First-principles data

Task: estimate the r2SCAN+rVV10 result for CuHg8Cd3Te12 (P1).
Answer: atomic volume 33.6 Å³/atom

Task: estimate the r2SCAN+U result for Li7W5O16 (P-1).
Answer: atomic volume 11.0 Å³/atom

Task: estimate the r²SCAN result for MgPd6Pb (P4/mmm).
Answer: atomic volume 16.1 Å³/atom

Task: estimate the r²SCAN result for NbSiO4 (Pnma).
Answer: atomic volume 11.6 Å³/atom

Task: estimate the r²SCAN result for CePd2Al (Pnma).
Answer: atomic volume 19.5 Å³/atom

Task: estimate the r²SCAN result for SrAl2Te4 (I422).
Answer: atomic volume 33.9 Å³/atom

Q: What does r2SCAN+rVV10 give for 2H-VS2?
A: The atomic volume is 17.7 Å³/atom.

Task: estimate the HSE06 result for Sr3Ga2P4 (C2/c).
Answer: atomic volume 24.9 Å³/atom

Task: estimate the r²SCAN result for Co4OsAl (C2/m).
Answer: atomic volume 12.0 Å³/atom

Measurements on CdTe (F-43m) find a volume of 34.01 Å³/atom (diffraction).
Task: estimate the r2SCAN+rVV10 result for zinc-blende CdTe (F-43m).
Answer: atomic volume 34.6 Å³/atom

Q: What does r²SCAN give for Co4In13 (C2/m)?
A: The atomic volume is 20.9 Å³/atom.

Task: estimate the r2SCAN+U result for LiMo2O4 (Imma).
Answer: atomic volume 11.9 Å³/atom

Q: What does r2SCAN+rVV10 give for Pd7WSe16 (R-3)?
A: The atomic volume is 19.7 Å³/atom.

Q: What does r2SCAN+U give for Bi2CoTcO6 (C2/c)?
A: The atomic volume is 12.8 Å³/atom.

Q: What does r2SCAN+rVV10 give for CdZn2Se3 (Cc)?
A: The atomic volume is 24.2 Å³/atom.

Task: estimate the r²SCAN result for Ac2Au3Zn (Fmmm).
Answer: atomic volume 25.9 Å³/atom

Task: estimate the r²SCAN result for Tl2Cu2Hf3Se8 (C2/m).
Answer: atomic volume 24.9 Å³/atom

Task: estimate the r2SCAN+rVV10 result for Sm2Te3 (Immm).
Answer: atomic volume 36.8 Å³/atom

Task: estimate the r2SCANh result for Al31Ge16BS16 (P2).
Answer: atomic volume 21.5 Å³/atom

Task: estimate the HSEsol result for Pb7MgSn24Te32 (R3m).
Answer: atomic volume 31.4 Å³/atom

Q: What does r2SCANh give for CuPt2S4 (P2/m)?
A: The atomic volume is 17.9 Å³/atom.

Q: What does r²SCAN give for CrIrO4 (Cmmm)?
A: The atomic volume is 10.1 Å³/atom.

Task: estimate the r2SCANh result for BiCu16B15Se32 (I-4).
Answer: atomic volume 17.5 Å³/atom

Q: What does r²SCAN give for CuAuAl2O4 (P-6m2)?
A: The atomic volume is 10.5 Å³/atom.